Calculated properties

Q: What does HSE06 give for copper germanium sulfide (Cu2GeS3) (Imm2) (NSP calculation)?
A: The atomic volume is 18.6 A^3/atom.

Q: What does PBE give for the Re-Ni compound ReNi4 (I4/m)?
A: The atomic volume is 11.5 A^3/atom.

Q: What does r2SCAN give for ScRa2SbO6 (Fm-3m)?
A: The atomic volume is 14.4 A^3/atom.

Q: What does r2SCAN give for lithium niobium boride (LiNbB4) (P6/mmm)?
A: The atomic volume is 9.3 A^3/atom.

Q: What does optB86b-vdW give for 1T-niobium disulfide?
A: The atomic volume is 19.0 A^3/atom.

Task: estimate the r²SCAN+rVV10 result for tetrathallium mercury hexaiodide (Tl4HgI6) (P4/mnc).
Answer: atomic volume 36.7 A^3/atom
As measured, it has a volume of 37.56 Å³/atom (diffraction).

Task: estimate the r2SCAN result for the Y-Pt-Zn compound Y4PtZn3 (Im-3m).
Answer: atomic volume 22.0 A^3/atom

Task: estimate the HSE06+D3 result for PSCl (P21/c).
Answer: atomic volume 24.3 A^3/atom

Q: What does r²SCAN+rVV10 give for AgReO2F4 (P-421m)?
A: The atomic volume is 14.6 A^3/atom.

Q: What does r2SCAN give for the Mg-Pt-Al compound MgPt2Al2 (P-3m1)?
A: The atomic volume is 16.7 A^3/atom.

Q: What does r2SCAN give for Na2HfF6 (P-31m)?
A: The atomic volume is 13.7 A^3/atom.

Q: What does HSE06 give for chalcopyrite cadmium silicon arsenide (I-42d)?
A: The atomic volume is 24.0 A^3/atom.

Q: What does r2SCAN give for Na3Sn (Fm-3m)?
A: The atomic volume is 27.6 A^3/atom.

Task: estimate the r²SCAN+rVV10 result for MoNbO5Br (Cm).
Answer: atomic volume 15.3 A^3/atom

Task: estimate the r2SCAN result for potassium tin oxide (K2Sn2O3) (I2_13).
Answer: atomic volume 20.9 A^3/atom
When K2Sn2O3 (R-3m) is measured, the volume is 21.28 Å³/atom (diffraction).

Q: What does r²SCAN+rVV10 give for bismuth selenochloride (BiSeCl) (Pnma)?
A: The atomic volume is 28.4 A^3/atom.

Q: What does r²SCAN+rVV10 give for copper cadmium germanium sulfide (Cu2CdGeS4) (Pc)?
A: The atomic volume is 19.6 A^3/atom.
When Cu2CdGeS4 (Pmn21) is measured, the volume is 19.85 Å³/atom (diffraction).

Task: estimate the r²SCAN+rVV10 result for Nb2CS2 (R-3m).
Answer: atomic volume 16.0 A^3/atom
In the lab, it shows a volume of 15.76 Å³/atom (diffraction).

Q: What does r2SCAN give for cesium tungsten oxide (Cs6WO6) (R-3)?
A: The atomic volume is 23.4 A^3/atom.

Q: What does HSE06 give for KAgSe (P4/nmm)?
A: The atomic volume is 26.5 A^3/atom.
When it is measured, the volume is 25.84 Å³/atom (diffraction).

Task: estimate the r2SCAN result for thallium copper tin sulfide (Tl3CuSn2S6) (P6_3).
Answer: atomic volume 24.0 A^3/atom

Q: What does r²SCAN+rVV10 give for cesium lead oxide (Cs2Pb2O3) (Pmmn)?
A: The atomic volume is 26.2 A^3/atom.

Q: What does r²SCAN+rVV10 give for thallium tin sulfide (Tl2Sn2S3) (C2/c)?
A: The atomic volume is 27.3 A^3/atom.

Task: estimate the r2SCAN result for LuIr2Ge2 (I4/mmm).
Answer: atomic volume 17.2 A^3/atom